titanium telluride TiTe [P-6m2, hexagonal]; MACE-MPA-0 (machine-learned potential); volume: 21.1 Å³/atom [observed: TiTe (P63/mmc): volume = 20.34 Å³/atom (diffraction)]
Rb2SbSeCl5 [I4mm, tetragonal]; BEEF-vdW; volume: 32.8 Å³/atom